Calculated properties

crystal & symmetry & case & functional & remark & result & experiment \\
\hline
SbGaO3 & #99 & - & r2SCAN+D3(BJ) & - & electron band mass 0.36 m0 & - \\
Ta3Co4Ge2Si2 & #71 & in the unit cell of Zr3Co4Ge2Si2 & BLYP & - & density of states within about 0.4 eV of the Fermi energy 0.618 states/eV per atom & - \\
YFe2 & #227 & - & vdW-DF2 & doubtful & volume per atom 17.2 Å^3/atom & - \\
4H-ZnS & P63mc & +1% biaxial strain in the (11-20) plane & mBJ & - & E_onset (α = 10 μm⁻¹) 4.914 eV; reflectance (589 nm) 14.05 %; n(589 nm) 2.199; extinction coefficient at 589 nm 0.000; n(193 nm) 2.916; extinction coefficient at 193 nm 1.139 & unstrained ZnS (sphalerite, F-43m): refractive index = 2.35 (at 589 nm) \\
B5PAs2Sb2 & #119 & - & GGA-PBEsol & without LO-TO splitting & highest phonon wavenumber at q = 0 (without LO–TO splitting) 705 cm-1 & - \\
Ca2CoZnO6 & #12 & - & r²SCAN & - & density of states within about 0.2 eV of the Fermi energy 0.458 states/eV per atom; spin polarisation near the Fermi level -96.64 %; maximum local spin moment 1.699 Bohr magnetons & - \\
Mn2FeSi & #123 & - & LDA & - & density of states within about 0.2 eV of the Fermi energy 0.885 states/eV per atom; average band velocity magnitude at EF 2.350 10⁵ m/s; spin polarisation near the Fermi level 19.77 %; maximum local spin moment 1.760 Bohr magnetons; magnetocrystalline anisotropy energy (positive for an easy axis) 0.015 meV atom⁻¹; Ku 0.212 MJ/m³ & - \\
ScPt3Ge & #99 & - & PET-OMat-S (machine-learned potential) & - & elastic stiffness constant C44 33.47 GPa; Poisson's ratio (Hill) 0.318; longitudinal sound velocity vl (polycrystalline) 3.890 km s⁻¹; polycrystalline shear wave velocity 2.010 km s⁻¹; elastic Debye temperature θD 252.5 K & - \\
Ni2Cu4Al9 & #164 & P = 15 GPa & r²SCAN & - & relative change in volume ΔV/V0 -9.151 % & - \\
MnC18N5H16O4 & #2 & +4.5% [001] uniaxial strain & rVV10 & - & volume per atom 9.8 Å^3/atom & unstrained MnC18N5H16O4 (P-1): volume = 9.96 Å³/atom (296 K, diffraction) \\
Pd2CuSn & Pmmn & - & WC & doubtful: it includes the strain energy of another functional's geometry & total-energy difference E − E_Pmma -54.09 meV atom⁻¹ & - \\
In3Al2BP6 & #156 & P = 3 GPa & r²SCAN & - & a-axis lattice constant 3.876 Å; lattice parameter c 19.25 Å; ρ 3.945 g/cm³; average nearest-neighbour interatomic distance 2.306 Å; d_min(B–first shell) 1.927 Å; distance from boron to the furthest atom in its first coordination sphere 1.927 Å & - \\